Calculated properties

Crystal & Space group & System & observed & Functional & Remark & Result \\
\hline
HfGe & Cmcm & - & HfGe (Pnma): resistivity = 160 μΩ cm (polycrystal, 293 K, four-probe) & DFT (PBEsol) & - & resistivity ρ at 300 K 22 uOhm cm \\
Hg5S2Te3 & R3m & - & - & PET-OMat-S (machine-learned potential) & - & polycrystalline shear modulus in the Voigt-Reuss-Hill approximation 12.74 GPa; aggregate Young's modulus Y (VRH) 34.31 GPa; stiffness matrix element C11 58.51 GPa; stiffness matrix element C12 27.22 GPa; stiffness matrix element C13 24.32 GPa; stiffness matrix element C33 66.86 GPa \\
CMgTi2 & R3m & - & - & optB86b-vdW & doubtful: it includes the strain energy of another functional's geometry & E_f -0.5 eV atom⁻¹ \\
K2Pt3Te4 & Fmmm & - & - & DFT (PBEsol) & - & volume 29 A^3/atom \\
MnCo4Ga3 & R-3m & -3.6% biaxial strain in the (0001) plane, other dimensions held & - & DFT (PBEsol) & - & density of states N(E) averaged over approximately EF ± 0.2 eV 0.489 states/eV per atom; spin polarization P close to the Fermi level 54.18 %; maximum local spin moment 2.709 Bohr magnetons; energy relative to the unstrained structure 51.26 meV/atom; average in-plane stress (tensile positive) -22.12 GPa \\
MgRh2PtB & P4/mmm & - & - & r2SCAN meta-GGA & - & basal-plane ρe-ph at 300 K 25.90 uOhm cm; c-axis resistivity due to electron-phonon scattering at 300 K 35.28 uOhm cm; EPC constant λ 0.459; electronic mean free path ℓ at 300 K 5.230 nm \\
OSc2Y2 & P4/mmm & - & - & DFT (PBEsol) & - & volume 21 A^3/atom \\
CoSi & C2/m & on the lattice of PtSi & - & DFT (PBEsol) & - & density of states N(E) averaged over approximately EF ± 0.2 eV 0.815 states/eV per atom; mean magnitude of the group velocity on the Fermi surface 3.475 10⁵ m/s \\
Sc8Zr2ZnHg & I4/mmm & - & - & HSEsol & - & calculated E_gap 0.0 eV \\
BaNi4Sr & Immm & - & - & r2SCAN+rVV10 & - & E_f 0.1 eV atom⁻¹ \\
VIrGe & F-43m & - & - & DFT-LDA & doubtful: the gap is so narrow that the bands may be inverted & hole conductivity effective mass (directional harmonic mean) 0.863 m₀ \\
AsF5ORb2 & I4mm & - & - & DFT (PBEsol) & - & relative permittivity εr (electronic contribution, averaged over directions) 2.128; mean long-wavelength refractive index 1.459; optical anisotropy Δn (ne − no) 0.014 \\
LaO3Y & P3m1 & 1 + 1 superlattice & - & HSE06+BSE & doubtful & binding energy Eb of the lowest-energy direct exciton 0.657 eV; photon energy of the first optically allowed exciton resonance 5.327 eV; n_BSE(589 nm) 2.190 \\
kesterite Cu2MgSe4Sn & - & +3% shear strain between [110] and [001] & - & B3LYP & - & calculated E_gap 1.2 eV \\
Ge3SSeTe4 & P3m1 & - & - & rVV10 & without LO-TO splitting & highest phonon wavenumber at q = 0 (without LO–TO splitting) 281 cm-1 \\
BeZn3Te4 & P-4m2 & - & - & r2SCAN meta-GGA & - & ε(0) 10 \\
AsCa2ClMg2Se2 & Imm2 & - & - & r2SCAN+D3(BJ) & - & volume 23 A^3/atom \\
Hf2Si2TiZr & Fmm2 & - & - & HSE06 hybrid DFT & - & volume 18 A^3/atom \\
CaK2S4Zr & P2/m & - & - & sX-LDA & - & volume 24 A^3/atom \\
AuO2Sr & P4/mmm & - & - & WC & - & calculated E_gap 0.0 eV \\
Pb6CdSTe6 & R3m & -1.5% biaxial strain in the (0001) plane & - & HSE06 hybrid DFT & without LO-TO splitting & highest phonon wavenumber at q = 0 (without LO–TO splitting) 196 cm-1 \\
CGaOY & R-3m & - & - & DFT (PBEsol) & without LO-TO splitting & highest phonon wavenumber at q = 0 (without LO–TO splitting) 649 cm-1 \\
Al2In3N2Sb3 & R3m & - & - & DFT (PBEsol) & - & volume 24 A^3/atom \\
C2Sc2V & C2/c & - & - & DFT (PBEsol) & - & resistivity ρ at 300 K 37 uOhm cm \\
IrNi2InB & P4/mmm & - & - & DFT-LDA & - & volume 12 A^3/atom \\
Al7Ru & P-1 & - & - & r2SCAN meta-GGA & - & EPC constant λ 0.703; electronic mean free path ℓ at 300 K 4.807 nm \\
Ba4MgSe5 & R-3m & - & - & HSE06 hybrid DFT & - & calculated lowest direct bandgap 2.975 eV \\
In5Mg3Pt4 & P-43m & - & - & HISS & - & calculated E_gap 0.0 eV \\
B1 BaO & - & +1.2% biaxial strain in the (001) plane & unstrained BaO (NaCl type, Fm-3m): smallest direct gap = 3.98 eV (single crystal, 2 K, direct gap at X point) & optB88-vdW & - & calculated lowest direct bandgap 2.051 eV \\
Co2HfSi2 & I4/mmm & +3.6% shear strain between [100] and [001] & - & HSE06 hybrid DFT & - & calculated E_gap 0.0 eV \\
S2Se4Sn2Ta & P3m1 & - & - & r2SCAN+rVV10 & - & frequency of the lowest Γ-point optical mode (negative values denote imaginary frequencies) 19.03 cm-1 \\
BaGa6 & P4/mmm & - & - & HSE06 hybrid DFT & - & density of states N(E) averaged over approximately EF ± 0.2 eV 0.328 states/eV per atom \\